compound, space group, system, lab value, theory, remark, result
AlB2-type magnesium diboride, -, -, formation enthalpy = -55.66 kJ/mol (calorimetry), PET-OMAD-S (machine-learned potential), -, formation energy -0.1 eV/atom
NpCu4Al8, I4/mmm, +1.5% biaxial strain in the (001) plane, -, GGA-PBEsol, doubtful, density of states within about 0.4 eV of the Fermi level 0.674 states/eV per atom; spin polarisation near the Fermi level 56.58 %
Co₂NiAl₅, "I4mm, tetragonal", +2.4% uniaxial strain along [100], -, EAM (force field), -, volume 12 Å³/atom
Sc5Ag4Tl, P4/mmm, -, -, r²SCAN, -, density 6.956 g/cm³; mean distance to the nearest neighbour 2.971 Å; lattice constant a 3.443 Å; lattice constant c 17.33 Å; mean distance from the Tl site to its 8 nearest neighbours 3.105 Å
CrGa, "Pm3̄m, cubic", -, CrGa (R-3m): volume = 13.78 Å³/atom (diffraction), r²SCAN, -, volume 15 Å³/atom
CaEuMg₄Cu₄, "P1̄, triclinic", -, -, PET-OMat-S (machine-learned potential), -, lowest optical phonon at the zone centre (negative if imaginary) 53.95 cm⁻¹
BST50, "R3m, rhombohedral", -, -, LDA, doubtful, hole mass (harmonic mean over directions) 1.327 m_e
BTe3O3F15, P63/m, -1.5% biaxial strain in the (0001) plane, unstrained BTe3O3F15 (P63/m): volume = 15.40 Å³/atom (diffraction), rVV10, -, volume 14 Å³/atom
TaZr₂TiN₂, "Amm2, orthorhombic", -, -, GGA-PBEsol, -, formation energy -1.3 eV/atom
TiNbSe₄, "C2/m, monoclinic", -, -, HSE06, -, theoretical band gap 0.0 eV
C12H4F4Cl2O2, P-1, -, -, rVV10, -, theoretical smallest direct gap 1.350 eV
Zr₃CuP, "Cmcm, orthorhombic", -, -, r²SCAN, -, bulk modulus 120 GPa
KNdO₂, "R3̄m, rhombohedral", -, -, PBEsol+SOC, -, net magnetic moment 0.7 μB/atom
Ti₃VCrN₅, "R3m, rhombohedral", +2% biaxial strain in the (0001) plane, -, GGA-PBEsol, -, lattice constant a 3.013 Å; lattice constant c 34.88 Å; density 5.751 g/cm³; mean distance to the nearest neighbour 2.082 Å; shortest distance from Ti to its first shell of neighbours 2.094 Å; longest distance from Ti to its first shell of neighbours 2.127 Å
Cd₆S₂Se₃Te, "Pm, monoclinic", -, -, PET-MAD-S 1.6 (machine-learned potential), -, bulk modulus 49 GPa
LuVO₃ perovskite, -, at 10 GPa, -, r²SCAN, -, net magnetic moment 0.4 μB/atom